{"compound": "tetragonal HfIr2La", "space_group": "P4/mmm, #123", "method": "HISS", "θD^el [K]": 271.6}
{"compound": "Hf2CuC", "space_group": "P63/mmc", "method": "SevenNet-l3i5 (machine-learned potential)", "bulk modulus B [GPa]": 128}
{"compound": "cubic Ge3N4", "space_group": "I-43d, #220", "method": "DFT (PBEsol)", "lowest ω_opt(Γ) (< 0 if imaginary) [cm^-1]": 143.6, "orientation-averaged phonon thermal conductivity at room temperature [W/(m·K)]": 64.57, "average lattice thermal conductivity of the isotopically pure crystal at room temperature [W/(m·K)]": 73.06}
{"compound": "B2NP", "space_group": "I-42d", "system": "+2% uniaxial strain along [100]", "method": "r2SCAN meta-GGA", "strain energy Es [meV per atom]": 4.872, "uniaxial stress σ (positive in tension) [GPa]": 9.375}
{"compound": "tetragonal BNi2", "space_group": "I4/mcm, #140", "system": "uniaxial [001] strain of +2.4%", "method": "OFR2", "volume [Å³ per atom]": 8.6, "experiment": "unstrained BNi2 (I4/mcm): volume 8.82 Å³/atom (diffraction)"}
{"compound": "tetragonal N2SiZn", "space_group": "I-42d, #122", "method": "HSE06 hybrid DFT", "theoretical E_gap [eV]": 4.66}
{"compound": "triclinic Al4P2Sb3Sc", "space_group": "P1, #1", "method": "HSE06 hybrid DFT", "theoretical E_gap [eV]": 1.73}
{"compound": "rhombohedral Se2Te", "space_group": "R-3m, #166", "system": "uniaxial [1-100] strain of +1%", "method": "rev-vdW-DF2", "lowest ω_opt(Γ) (< 0 if imaginary) [cm^-1]": 87.73}
{"compound": "tetragonal GaInNa2Se4", "space_group": "I-4, #82", "system": "under 0.5 GPa pressure", "method": "HSE06 hybrid DFT", "remark": "without LO-TO splitting", "highest phonon wavenumber at q = 0 (without LO–TO splitting) [cm^-1]": 252}
{"compound": "orthorhombic AgIn4Pd2Sr", "space_group": "Immm, #71", "method": "DFT (PBEsol)", "heat of formation [eV/atom]": -0.47}
{"compound": "orthorhombic Al2CoCu3", "space_group": "Cmmm, #65", "method": "DFT (PBEsol)", "volume [Å³ per atom]": 12.0}
{"compound": "cubic CTaTi3", "space_group": "Pm-3m, #221", "method": "N12", "lowest ω_opt(Γ) (< 0 if imaginary) [cm^-1]": 135.0}
{"compound": "rhombohedral Ba2CdCu", "space_group": "R3m, #160", "method": "DFT (PBEsol)", "θD^el [K]": 102.1}
{"compound": "monoclinic Au3NbSSe2Te", "space_group": "Cm, #8", "method": "HISS", "theoretical E_gap [eV]": 1.61}
{"compound": "GaBNP", "space_group": "P3m1", "method": "DFT (PBEsol)", "N(E) within ~0.2 eV of EF [states/eV per atom]": 0.206}
{"compound": "MgHgZn3S3Te2", "space_group": "Cm", "method": "optPBE-vdW", "volume [Å³ per atom]": 25.8}